When BaBeSiO2F4 [P-1] is calculated with r2SCAN, the volume is 14 Å³ per atom.
When Fe3Al2Si3 [P-4n2] is calculated with r2SCAN, the volume is 12 Å³ per atom. In experiments on Fe3Al2Si3 (P-1), the volume is 12.54 Å³/atom (293 K, diffraction).
When TiSnWO7 [P21/c] is calculated with r²SCAN+rVV10, the volume is 12 Å³ per atom.
When WGa4 [Im-3m] is calculated with r2SCAN, the volume is 20 Å³ per atom.
We ran r²SCAN+U on FeTi3TaO10 [Fdd2] and found that its volume is 12 Å³ per atom.
When ZrZnTl [P6_3/mmc] is calculated with r2SCAN, the volume is 20 Å³ per atom.
We ran r²SCAN+D4 on Lu2Cu2O2(OH)SeS [R-3m] and found that its volume is 14 Å³ per atom.
When NbW2Se2S3Cl [Pm] is calculated with r²SCAN+rVV10, the volume is 19 Å³ per atom.
When La4Ga3IrO12 [P21/c] is calculated with r2SCAN, the volume is 12 Å³ per atom.
We ran r²SCAN+rVV10 on NiAs-type magnesium telluride [P6_3/mmc] (non-spin-polarized) and found that its volume is 26 Å³ per atom. When MgTe (P63mc) is measured, the volume is 33.00 Å³/atom (diffraction).
When Tc3Ge [P6_3/mmc] is calculated with r2SCAN, the volume is 14 Å³ per atom.
When CrCoAs [P-62m] is calculated with r2SCAN, the volume is 13 Å³ per atom.
When silver indium ditelluride (AgInTe2) [Pna2_1] is calculated with r²SCAN+rVV10, the volume is 34 Å³ per atom. Experimentally, AgInTe2 (I-42d) has a volume of 33.02 Å³/atom (diffraction).
When RuOs [Pmma] is calculated with PBEsol, the volume is 14 Å³ per atom.
We ran r²SCAN+rVV10 on selenious anhydride (SeO2) [I4/m] and found that its volume is 36 Å³ per atom. Measurements on SeO2 (P42/mbc) find a volume of 14.65 Å³/atom (173 K, diffraction).
We ran r2SCAN on W2MoAu2Si5 [Pmmn] and found that its volume is 14 Å³ per atom.
We ran r²SCAN+U on Na2NiO3 [Fddd] and found that its volume is 10 Å³ per atom.
When AgGaTeSe [I2_12_12_1] is calculated with r²SCAN+rVV10, the volume is 27 Å³ per atom.
When Ba2NbN3 [C2/c] is calculated with HSE06, the volume is 20 Å³ per atom.
When PbMgCl6 [P-31c] is calculated with r2SCAN, the volume is 28 Å³ per atom.
When Sc27GeN24 [P3m1] is calculated with r2SCAN, the volume is 12 Å³ per atom.
When Ir2SiO5 [P-1] is calculated with HSE06, the volume is 11 Å³ per atom.
We ran r²SCAN+rVV10 on La2PtSb2 [I-42d] and found that its volume is 30 Å³ per atom.
We ran r2SCAN on FePtB [Cmcm] (non-spin-polarized) and found that its volume is 10 Å³ per atom.
We ran r²SCAN+rVV10 on KNbSe2 [P6_3/mmc] and found that its volume is 23 Å³ per atom. Experiment gives KNbSe2 (P63/mmc) a volume of 22.34 Å³/atom (diffraction).
When GaAl3SbAs3 [Pmm2] is calculated with HSE06, the volume is 24 Å³ per atom.
When CaHfTa2O8 [C2/c] is calculated with HSE06, the volume is 12 Å³ per atom.
We ran r2SCAN on NaLiCaMo6Se8 [P1] and found that its volume is 21 Å³ per atom.
When LiCaLuMgS4 [P2/m] is calculated with PBEsol, the volume is 19 Å³ per atom.
When fluorite-type LaH2 [Fm-3m] (no spin) is calculated with r2SCAN, the volume is 15 Å³ per atom. As measured, LaH2 (Fm-3m) has a volume of 15.17 Å³/atom (diffraction).
We ran revTPSS on Ir14Zn14B [P3] and found that its volume is 13 Å³ per atom.
We ran r²SCAN+rVV10 on Mg2BN2Br [P-6m2] and found that its volume is 16 Å³ per atom.